Computed values

ordered Mg$_{0.25}$Zn$_{0.75}$O [P3m1], [0001] axis strained uniaxially by +1% | PBEsol | unit cell dimension a: 3.241 angstrom | length of lattice vector c: 10.47 angstrom | calculated density: 4.960 g cm⁻³ | nearest-neighbor distance averaged over all atoms: 1.975 angstrom | smallest first-neighbour distance of oxygen: 1.963 angstrom | longest O–X distance (X = first-shell neighbor): 1.988 angstrom
CuIn$_{3}$ [C2/m] | PBEsol | cell volume per atom: 21 Å³ per atom
tetragonal tungsten trioxide [P4/nmm], (110) biaxial strain, ε$_{∥}$ = -3%, ε$_{⊥}$ = 0 | SevenNet-l3i5 (machine-learned potential) | strain energy per atom: 48.43 meV/atom | ⟨σ$_{∥}$⟩ (tension positive): -19.98 GPa
pyrochlore lutetium titanate | PET-MAD-S 1.6 (machine-learned potential) | cell volume per atom: 11 Å³ per atom
MnPtNiIn [F-43m] | PET-OMat-S (machine-learned potential) | cell volume per atom: 15 Å³ per atom
MoV$_{3}$O$_{8}$ [C2/m], (001) in-plane biaxial strain of -0.75% | r2SCAN | D(E) averaged from about 0.4 eV below to about 0.4 eV above E$_{F}$: 0.402 states/eV per atom | spin polarization ratio near the Fermi energy: 93.31 % | largest on-site spin moment: 1.194 μB | strain energy per atom: 1.105 meV/atom | ⟨σ$_{∥}$⟩ (tension positive): -2.225 GPa
sodium arsenide (Na$_{3}$As) [P6$_{3}$/mmc] | optB86b-vdW | theoretical minimum direct energy gap: 0.161 eV
HfNbC$_{2}$ [P4/mmm], (100) in-plane biaxial strain of -1.6% | PET-MAD-S 1.6 (machine-learned potential) | cell volume per atom: 11 Å³ per atom
BaSrZr2O6 [Amm2] | PBEsol | cell volume per atom: 14 Å³ per atom
PbSiGe$_{2}$ [P3m1], cell parameters taken from SnSiGe$_{2}$ | PBE | D(E) averaged from about 0.4 eV below to about 0.4 eV above E$_{F}$: 0.149 states/eV per atom
manganese selenide (MnSe) [P6$_{3}$/mmc], [0001] axis strained uniaxially by -0.5% | PBEsol | net magnetization: 0.0 μB per atom
TaWMoAs$_{3}$ [P$\bar{6}$m2] | PBE (remark: doubtful: it includes the strain energy of another functional's geometry) | E$_{form}$: -0.2 eV per atom
CsInPb2F6 [R3] | PBE (remark: doubtful) | direction-averaged hole mass m$_{h}$ (harmonic mean): 6.364 m_0
SbNbO4 [P21/c], started as P-1 | r2SCAN | total (electronic + ionic) dielectric constant: 29
chromium trioxide (CrO$_{3}$) [Ama2] | r2SCAN (remark: doubtful) | effective mass of electrons: 6.61 m_0
ordered TiS$_{0.5}$Se$_{1.5}$ [P$\bar{3}$m1], P$\bar{3}$m1 site ordering, fraction of unlike pairs = 25% | LDA (remark: doubtful: it includes the strain energy of another functional's geometry) | E$_{form}$: -1.2 eV per atom
MnCoS [F$\bar{4}$3m] | PBEsol | calculated density: 6.337 g cm⁻³ | nearest-neighbor distance averaged over all atoms: 2.316 angstrom | unit cell dimension a: 5.348 angstrom | average nearest-neighbor distance at the 4-coordinate S site: 2.316 angstrom
Co$_{2}$NiGe$_{6}$ [P$\bar{3}$m1], at a pressure of 9 GPa | LDA | (V − V$_{0}$)/V$_{0}$: -5.275 %
La$_{2}$YLuO$_{6}$ [P3m1] | AM05 | E$_{form}$: -3.4 eV per atom
ordered NaAgSe₀.₂₅S₀.₂₅Te₀.₅ [I4mm, tetragonal] | GLLB-SC | theoretical minimum direct energy gap: 1.217 eV
CaNb2O6 [P42/mnm] | HSE06 | theoretical E$_{g}$: 3.3 eV
Bi$_{2}$InSb$_{3}$Te$_{9}$, freestanding sheet | r²SCAN+rVV10 (remark: doubtful) | ionization potential: 5.2 eV
AgCu2Al [P3m1] | PBE | E$_{form}$: -0.1 eV per atom
2H-silicon carbide | SevenNet-0 (machine-learned potential) | cell volume per atom: 10 Å³ per atom; vs experimental value: volume 10.34 Å³/atom (diffraction)
YScNi$_{2}$Ga$_{10}$ [Pmmm] | MACE-MPA-0 (machine-learned potential) | bulk modulus B$_{0}$: 88 GPa
Nb2Ge [P-3m1] | PBEsol | lowest Γ-point phonon frequency excluding acoustic modes (imaginary reported as negative): 151.9 cm^-1
EuTa$_{2}$O$_{6}$ [P4/mmm], (001) in-plane biaxial strain of -1.6% | PBE | unit cell dimension a: 3.904 angstrom | length of lattice vector c: 8.085 angstrom | calculated density: 8.220 g cm⁻³ | nearest-neighbor distance averaged over all atoms: 2.052 angstrom | smallest first-neighbour distance of oxygen: 1.926 angstrom | longest O–X distance (X = first-shell neighbor): 2.116 angstrom
B2 ScPt [Pm$\bar{3}$m] | SevenNet-l3i5 (machine-learned potential) | C$_{11}$: 143.0 GPa | C$_{12}$: 144.8 GPa | C$_{44}$: 36.28 GPa
CdSc2S4 [P1] | PBE (remark: doubtful: it includes the strain energy of another functional's geometry) | total energy with respect to the I$\bar{4}$-ordered phase: 11.70 meV/atom
LaCo4In4 [P63/mmc] | PBE | net magnetization: 0.0 μB per atom
gamma-titanium aluminide [P4/mmm] | PBE (remark: without LO-TO splitting) | highest optical phonon frequency at Γ: 301 cm^-1
V$_{6}$FePt [Pm$\bar{3}$] | PBE | E$_{form}$: -0.3 eV per atom